Computed values

crystal, space group, case, experimental value, method, volume [Å³ per atom]
Ga3AlAs4, Pm, (001) in-plane biaxial strain of -1%, -, GFN1-xTB (tight binding), 23.0
Co3Pt3C, Fd-3m, -, -, PBE, 12.5
rocksalt HfN, Fm-3m, -, volume = 11.53 Å³/atom (diffraction), PBE, 11.7
perovskite SrTaNO2, I4/mcm, (100) in-plane biaxial strain of +4.5%, -, PET-OMat-S (machine-learned potential), 14.1
TaTe2, R-3m, -1.5% uniaxial strain along [11-20], unstrained TaTe2 (C2/m): volume = 26.32 Å³/atom (diffraction), LDA, 25.4
Li5PS4Cl2, Amm2, uniaxial strain ∥ [010]: -1.5%, -, PBE, 18.8
matlockite-type BaFCl, P4/nmm, (001) in-plane biaxial strain of +0.8%, unstrained BaFCl (P4/nmm): volume = 23.25 Å³/atom (diffraction), PBE, 24.1
NdFeAuSi3, P-6m2, -, -, PET-OMat-S (machine-learned potential), 16.7
wurtzite GaN, -, (11-20) in-plane biaxial strain of +3%, unstrained GaN (P63mc): volume = 11.52 Å³/atom (diffraction), PET-MAD-S 1.6 (machine-learned potential), 11.9
MgS2, R-3m, -, -, PBEsol, 20.2
Sr2ZrTiO6, I4/m, uniaxial strain ∥ [110]: -1.5%, -, r2SCAN, 12.8
Ti6AlSiC4, P-6m2, uniaxial strain ∥ [11-20]: -2%, -, PBE, 12.3
GeSiO4, C2/m, -, -, MACE-MPA-0 (machine-learned potential), 8.9
L12 ScAl3, -, at 4 GPa, -, PET-MAD-S 1.6 (machine-learned potential), 16.5
rhombohedral graphite (C), -, (0001) in-plane biaxial strain of -2%, unstrained C (R-3m): volume = 8.74 Å³/atom (diffraction), LDA, 8.0
AlBAs2, P-6m2, -, -, PBE+D3(BJ), 22.4
TiTaCo3Al3, Pmm2, at 6 GPa, -, PBEsol, 12.8
W6Cr7, R-3m, (0001) in-plane biaxial strain of -0.75%, -, PBE, 13.6
Pd3As2Se2, C2/m, -, -, MACE-MPA-0 (machine-learned potential), 19.7
HgB2CGe, Pmn2_1, -, -, rev-vdW-DF2, 15.0
InGaPAs, P3m1, (0001) in-plane biaxial strain of -1.6%, -, GFN1-xTB (tight binding), 23.8
4H-Cu, P6_3/mmc, -, Cu (Fm-3m): volume = 11.81 Å³/atom (diffraction), PBEsol, 11.3
MgTe, P6_3mc, -, -, PET-OMat-S (machine-learned potential), 34.5
NaMgAs, P4/nmm, uniaxial strain ∥ [100]: -1.5%, unstrained NaMgAs (P4/nmm): volume = 23.18 Å³/atom (diffraction), PET-OMat-S+D3(BJ) (machine-learned potential), 21.8
In3NAsSb, P3m1, (0001) in-plane biaxial strain of -0.8%, -, PBEsol, 25.1
NdLaCo10, Pmmm, -, -, PBE, 14.3
CrAlHfN3, I4mm, -, -, PBEsol, 9.6
PbZn2Ge2, I4/mmm, -, -, PBEsol, 19.9
MgZn4O5, C2/m, +0.75% uniaxial strain along [001], -, PBEsol, 9.7
TaGe, F-43m, -, -, PET-MAD-S 1.6 (machine-learned potential), 24.5
ZrTiO4, I4_1/amd, (100) in-plane biaxial strain of +0.5%, -, PBE, 12.6
Rb2NaCr3F12, R-3m, -, -, PBE+U, 16.5